DFT results

Crystal	Space group	System	measured	Method	Remark	Result
ZrPd6Ga	Amm2	+1.5% biaxial strain in the (001) plane, other dimensions held	-	r2SCAN	-	average nearest-neighbor distance 2.760 angstrom; shortest bond length from Pd to its first coordination sphere 2.665 angstrom; d$_{max}$ from Pd to its first coordination shell 2.910 angstrom
TiW$_2$CrN$_4$	P$\bar{6}$m2, #187	-	-	r2SCAN	doubtful	net magnetization 0.3 μB/atom
B11 TiAu	P4/nmm, #129	+2% (001) biaxial strain	unstrained TiAu (Pm-3m): volume 17.23 Å³/atom (diffraction)	rSCAN	-	volume 17 Å3/atom
Cu$_2$HgSnS$_3$Te	Cm, #8	applied [001]–[010] shear of +5.4%	-	PBEsol	doubtful: the average over energy may be far from the value at the Fermi level itself, and can even change the other way	electronic density of states near the Fermi level (within about 0.2 eV) 0.067 states/eV per atom
CaPdIn$_6$	P4/mmm, #123	-	-	r2SCAN	-	theoretical density 6.835 g/cc; average nearest-neighbor distance 2.873 angstrom; a-axis lattice constant 4.583 angstrom; cell length c 9.665 angstrom; average distance from the In site to its first coordination shell 3.035 angstrom
In$_2$Ni$_3$As	R$\bar{3}$m, #166	-	-	HSE06	doubtful: it includes the strain energy of another functional's geometry	enthalpy of formation -0.2 eV/atom
beta-KrF2	P42/mnm	at 4 GPa	-	HSE06+D3	without LO-TO splitting	highest optical phonon frequency at Γ 562 cm⁻¹
β-SnSe	Cmcm	+1% uniaxial strain along [001]	unstrained SnSe (Pnma): hole mass 0.35 m_e (photoemission)	r2SCAN+rVV10	-	hole effective mass (harmonic mean over directions) 0.102 mₑ; total energy per atom referenced to zero strain 0.471 meV atom⁻¹; stress along the uniaxial loading direction (positive for tension) 0.585 GPa